Simulation summary

1. fluorite CaF$_2$: r2SCANh computed minimum vertical band gap 9.347 eV; vs experimental value: smallest direct gap 12.1 eV (far-UV reflectance)
2. Ga2AlN3 [I-4m2], +0.5% biaxial strain in the (001) plane: rVV10 computed minimum vertical band gap 2.371 eV; vs experimental value: Ga2AlN3 (alloy, P63mc): band gap 4.09 eV (film, photoluminescence peak)